| Compound | Symmetry | Theory | Remark | Result | experiment |
|---|---|---|---|---|---|
| Cd3Hg2S3Te2 | I-4m2 | HSE06 | - | a-axis length 4.375 Å; lattice constant c 30.65 Å; volumetric mass density 6.170 g/cm^3; ⟨d_NN⟩ 2.633 Å; shortest Te–neighbor distance in the first coordination shell 2.797 Å; longest Te bond length in the first coordination shell 2.801 Å | - |
| NaLuSe2 | R-3m, rhombohedral | PBEsol | - | mean atomic volume 24.1 Å^3/atom | - |
| Kr | Fm-3m | HSE06+D3 | - | average electron effective mass 0.53 m_0 | Kr (solid, Fm-3m): electron mass = 0.5 m_e (from Wannier series of methyl iodide impurity, impurity absorption spectra) |
| LaFeO3 (lanthanum ferrite) | Pm-3m, cubic | r2SCAN | doubtful; without LO-TO splitting | ω_max(Γ) 632 cm⁻¹ | LaFeO3 (Pnma): highest zone-centre phonon = 642 cm⁻¹ (at 80 K, by Raman scattering, on a powder) |